Zn5STe4 (R3m); HSE (remark: without LO-TO splitting); top optical phonon 305 cm⁻¹
Sn3Si4 (R-3m); r²SCAN (remark: without LO-TO splitting); top optical phonon 456 cm⁻¹
Bi2VSbO8 (I-4); r²SCAN (remark: without LO-TO splitting); top optical phonon 794 cm⁻¹
H6O2ICl (R3m); r2SCAN+D3(BJ) (remark: without LO-TO splitting); top optical phonon 3023 cm⁻¹
CaGaAlSe2S2 (P21), +1.6% biaxial strain in the (010) plane; r²SCAN (remark: without LO-TO splitting); top optical phonon 441 cm⁻¹
TiNbMoZn (P4mm), -3% uniaxial strain along [001]; r²SCAN (remark: without LO-TO splitting); top optical phonon 291 cm⁻¹
W2TiCr3 (Amm2); GGA-PBEsol (remark: without LO-TO splitting); top optical phonon 335 cm⁻¹
Al4NP2Sb (P3m1), on the lattice of Ga4NP2Sb; PET-OMat-S (machine-learned potential) (remark: without LO-TO splitting); top optical phonon 669 cm⁻¹
KNbO3 (P4mm), -1% uniaxial strain along [001]; HSE (remark: without LO-TO splitting); top optical phonon 641 cm⁻¹ [lab value: unstrained KNbO3 (orthorhombic perovskite, Amm2): highest zone-centre phonon 600 cm⁻¹ (ceramic, 300 K, Raman)]
Au3Ag2 (Immm); SevenNet-0 (machine-learned potential) (remark: without LO-TO splitting); top optical phonon 119 cm⁻¹
Ba3Mn2O5 (Immm), on the lattice of Ba3Cu2O5; CHGNet 0.3.0 (machine-learned potential) (remark: without LO-TO splitting); top optical phonon 456 cm⁻¹
Zn2As2O7 (C2/m); GGA-PBEsol (remark: without LO-TO splitting); top optical phonon 944 cm⁻¹